compound & space group & system & functional & remark & result & measured \\
\hline
Ca2Cu & Pnma & +2.4% uniaxial strain along [100] & DFT-PBEsol & - & unit cell dimension a 6.089 Å; unit-cell edge length b 4.087 Å; lattice parameter c 14.19 Å; density 2.703 g/cc; nearest-neighbor distance averaged over all atoms 2.794 Å; smallest first-neighbour distance of calcium 2.944 Å & - \\
perovskite-type LaRh$_3$B & - & +1.5% uniaxial strain parallel to [001] & DFT-PBEsol & without LO-TO splitting & highest optical phonon frequency at Γ 499 cm-1 & - \\
rhombohedral ordered In$_{0.75}$Al$_{0.25}$As & R3m, No. 160 & +0.75% biaxial strain parallel to (0001) & DFT-PBEsol & doubtful: the gap is so narrow that the bands may be crossed or inverted & calculated minimum direct band gap 0.023 eV & - \\
hexagonal gallium lead oxide GaPbO$_2$ & P6$_3$/mmc, No. 194 & - & DFT-PBE & - & density 6.318 g/cc; nearest-neighbor distance averaged over all atoms 1.999 Å; unit cell dimension a 3.869 Å; lattice parameter c 12.53 Å; ⟨d$_{NN}$⟩ (Ga site, 2-fold coordination) 1.798 Å & - \\
rhombohedral Ti$_2$NP & R-3m, No. 166 & - & rev-vdW-DF2 & - & mean atomic volume 12.3 A^3/atom & - \\
hexagonal HfB$_2$ & - & -0.8% uniaxial strain parallel to [0001] & DFT-PBEsol & - & density of electronic states g(E) within roughly 0.2 eV on either side of the Fermi level 0.101 states/eV per atom; strain energy per atom 0.898 meV/atom; uniaxial tensile stress (negative in compression) -3.496 GPa & - \\
monoclinic Ga$_4$Al$_4$NP$_7$ & Cm, No. 8 & - & PBE+D3(BJ) & - & calculated minimum direct band gap 0.326 eV & - \\
tetragonal copper tin sulfide CuSnS$_2$ & P4mm, No. 99 & - & optB86b-vdW & - & density of electronic states g(E) within roughly 0.2 eV on either side of the Fermi level 0.363 states/eV per atom; avg. Fermi velocity v$_F$ 5.834 10⁵ m/s & - \\
trigonal MoSeTe & P3m1, No. 156 & (0001) in-plane biaxial strain of +1.5%, no out-of-plane cell relaxation & PBE+D3(BJ) & - & strain energy per atom 5.485 meV/atom; average of the two in-plane principal stresses (tension taken as positive) 2.734 GPa & - \\
hexagonal NbB$_2$ & - & -2.4% biaxial strain parallel to (0001) & optB88-vdW & - & calculated band gap 0.00 eV & unstrained NbB2 (AlB2 type, P6/mmm): band gap 0 eV (a metal, no gap) \\
tetragonal nickel aluminum germanide Ni$_9$Al$_2$Ge & P4/mmm, No. 123 & +2.25% biaxial strain parallel to (100) & DFT-PBEsol & - & largest single-site spin moment (m$_{max}$) 0.212 μB; strain energy per atom 7.410 meV/atom & - \\
rhombohedral LiLaPCl & R3m, No. 160 & fixed LiDyPCl cell & WC & - & calculated minimum direct band gap 1.664 eV & - \\
cubic perovskite PbSnO3 & Pm-3m & - & MACE-MPA-0 (machine-learned potential) & - & mean atomic volume 14.0 A^3/atom & PbSnO3 (Fd-3m): volume 15.39 Å³/atom (diffraction) \\
MnSiP & Cmce & - & DFT-PBE & - & unit cell dimension a 9.812 Å; unit-cell edge length b 7.742 Å; lattice parameter c 7.832 Å & - \\
Sc4InN5 & R-3m & - & DFT-PBE & doubtful: it includes the strain energy of another functional's geometry & heat of formation -1.70 eV per atom & - \\
monoclinic Nb6C5 & C2/m & +1.2% uniaxial strain along [100] & DFT-PBE & - & unit cell dimension a 5.561 Å; unit-cell edge length b 9.467 Å; lattice parameter c 5.471 Å; density 7.569 g/cc; nearest-neighbor distance averaged over all atoms 2.147 Å; smallest first-neighbour distance of carbon 2.119 Å & Nb6C5 (C2/m): a = 5.447, b = 9.435, c = 5.447 Å (diffraction, on the paper's own axes) \\